formula, symmetry, case, theory, remark, WF [eV], observed
BaZnIn4(1 1 0) surface, Cmcm, slab thickness = 9.0 Å, DFT-HSE06, -, 3.2, -
NbRh5, -, "(100) film, about 8 Å thick, with Hf for the outermost Nb", DFT-PBEsol, -, 4.7, -
TiTaPtAl3(0 1 0) surface, Amm2, slab thickness = 11.6 Å, r2SCAN+SOC, -, 4.3, -
MnNi5, -, "(10-10)-oriented film, thickness ≈ 7 Å, indexed as {11-20} in the underlying hexagonal cell", BLYP, -, 4.3, -
Ba2PdO3(0 0 1) surface, Immm, slab thickness = 19.8 Å, DFT-PBEsol, -, 2.3, -
Sc4TiAs5, -, "(100)-oriented film, ~8 Å thick ({310} of the parent cubic lattice)", HSE12s, -, 4.0, -
ScAu, -, "(110)-oriented film, around 14 angstroms thick, outermost scandium swapped out for manganese", optB88-vdW, -, 4.1, -
Bi2SbTe(11-20) surface, R-3m, slab thickness = 11.5 Å, DFT-HSE06, doubtful, 4.3, -
LaGaAl3(1 0 0) surface, I4mm, slab thickness = 6.4 Å, DFT-PBEsol, -, 4.0, -
La2AgGa2(1 0 0) surface, P4/mbm, slab thickness = 7.1 Å, DFT-r2SCAN, -, 2.9, -
TiMo2RuN4(11-20) surface, P-3m1, slab thickness = 4.3 Å, DFT-PBEsol, -, 4.0, -
Ni3Al, Pmmn, "(100) surface, 8.1 Å film", r2SCAN+rVV10, -, 5.1, -
ZrFeSb(11-20) surface, P63mc, slab thickness = 4.3 Å, DFT-HSE06, doubtful, 4.0, -
SrMgAg, P4/nmm, "(100) surface, 11.3 Å film", DFT-HSE06, -, 3.1, -
NiHfAs2(1 0 0) surface, P4/nmm, slab thickness = 5.7 Å, HISS, -, 4.7, -
iridium monosilicide (IrSi), P21/c, "(0 1 0)-oriented surface, slab thickness = 6.8 Å", r2SCAN+SOC, -, 4.8, IrSi (Pnma): work function = 5.08 eV (photoemission in UHV)
Ti2TaFe(1 1 0) surface, P4/mmm, slab thickness = 8.4 Å, DFT-HSE06, -, 4.4, -
Ru4CuAl5, -, "(110) film, about 9 Å thick ({310} on the underlying cubic axes), with Pt for the outermost Ru", DFT-PBEsol, -, 4.5, -
KAgF5, -, "(100)-oriented film, thickness ≈ 13 Å, indices referred to the ordered cell, Cl substituted for the outermost F", DFT (LDA), -, 8.3, -
TiVInC(11-20) surface, P63mc, slab thickness = 6.1 Å, DFT-r2SCAN, -, 3.7, -
B3N2As, I-4m2, "(100) surface, 4.2 Å film", DFT-PBEsol, doubtful, 4.8, -
Sc3NiAl3Si2, -, "(10-10)-oriented film, ≈11-Å-thick layer, indices in the ordered crystal's lattice basis", DFT-HSE06, -, 3.4, -
RuRh2Pt(1 0 0) surface, I-4m2, slab thickness = 3.8 Å, r2SCAN+SOC, -, 5.3, -
Co4Ni, -, "(110)-oriented film, ~8 Å thick ({210} of the parent cubic lattice)", mBEEF, -, 4.3, -